Simulation summary

Hf1 S1 Te1 (P-6m2), antimony incorporated on the sulfur sublattice, 1/8 substitution by r2SCAN+rVV10 (remark: doubtful: it includes the strain energy of another functional's geometry) -> energy of substitution 2.14 eV
open-framework Si (Si24), (001) face, 6.3 Å thick hydrogen-passivated film by DFT (r2SCAN) -> VBM depth below vacuum 4.64 eV
AuCuSn2 (P-3m1), (10-10) surface, 11.2 Å film by DFT-PBE -> density of electronic states g(E) within roughly 0.2 eV on either side of the Fermi level 0.465 states/eV per atom
fcc Ag by r2SCAN+rVV10 -> average volume per atom 16.9 Å³/atom [observed: volume = 17.05 Å³/atom (293 K, diffraction)]
CsCl-type GdZn by DFT-PBE -> magnetic moment 3.77 μB/atom [observed: net moment = 3.68 μB/atom (at 5 K, from magnetisation curves, on a polycrystal)]
scandium tantalum niobium oxide Sc2TaNbO8 (Immm), (001) face, 3.4 Å thick film by DFT-PBE -> VBM depth below vacuum 6.37 eV
hafnium zirconium carbide Hf3ZrC4 (Pmmm) by r2SCAN+SOC -> density of electronic states g(E) within roughly 0.4 eV on either side of the Fermi level 0.122 states/eV per atom
AgGa2 (P4/mmm), neutral H interstitial, 24-atom cell by DFT (LDA) -> density of electronic states g(E) within roughly 0.4 eV on either side of the Fermi level 0.314 states/eV per atom
Li3Zn2SbO6 (C2/m), (010) surface, 13.4 Å film by DFT (LDA) -> surface energy per unit area 1.20 J m-2
MgRh intermetallic, (110) thin film, thickness ~11 Å, Au replacing the outermost Rh atoms by DFT-PBE -> work function Φ 4.17 eV
Al2NP (P3m1) by DFT-PBE -> ΔEf -0.68 eV per atom
rubidium platinum chloride Rb2PtCl4 (P4/mmm), bismuth incorporated on the platinum sublattice, 1/4 substitution by DFT (r2SCAN) -> unit-cell parameter a 7.356 angstrom, length of lattice vector c 4.291 angstrom, mean dopant–neighbour distance over the 4 closest atoms 2.722 angstrom, relative change in volume per atom 2.404 %
Ba1 O1 Se1 Zn1 (Pm) by MACE-MPA-0 (machine-learned potential) -> average volume per atom 23.3 Å³/atom
Bi4 Ge3 O14 Sn1 (R-3m) by DFT-PBE -> harmonic mean of the directional hole effective masses 2.468 mₑ
InGaNAs (Pmm2) by DFT-PBEsol -> average volume per atom 18.5 Å³/atom
Al1 Ga1 In1 N5 Sc2 (C2/m) by SevenNet-l3i5 (machine-learned potential) -> average volume per atom 10.9 Å³/atom
tetragonal SnF2 by hybrid DFT (HSE06) -> theoretical smallest direct gap 4.903 eV
Hf1 S1 Se3 Ti1 (Pm), 2D form, 2-layer-thick film by r2SCAN+rVV10 (remark: doubtful) -> density of electronic states g(E) within roughly 0.2 eV on either side of the Fermi level 0.081 states/eV per atom
C1 Cs1 N1 O1(100) surface (Pnma), 3.9 Å thick film by HSE06@PBE -> theoretical smallest direct gap 5.708 eV
CoPt2Ni (Pmmm), (110) surface, 4.4 Å film by DFT-PBE -> work function Φ 5.28 eV
tolbachite (CuCl2) (C2/m), 2D form, 2-layer-thick film by PBE0 -> theoretical energy gap 3.20 eV
gallium aluminum arsenide GaAl4As5 (Cm) by PET-OMat-S (machine-learned potential) -> frequency of the lowest Γ-point optical mode (negative values denote imaginary frequencies) 74.37 1/cm
RuNi3 intermetallic (Pmmn), (100) face, 8.2 Å thick film by DFT-PBE (remark: doubtful: it includes the strain energy of another functional's geometry) -> surface energy per unit area 1.95 J m-2
hexagonal-diamond Ge(11-20) surface (P63/mmc), 4.0 Å thick hydrogen-passivated film by DFT-PBEsol -> VBM depth below vacuum 5.40 eV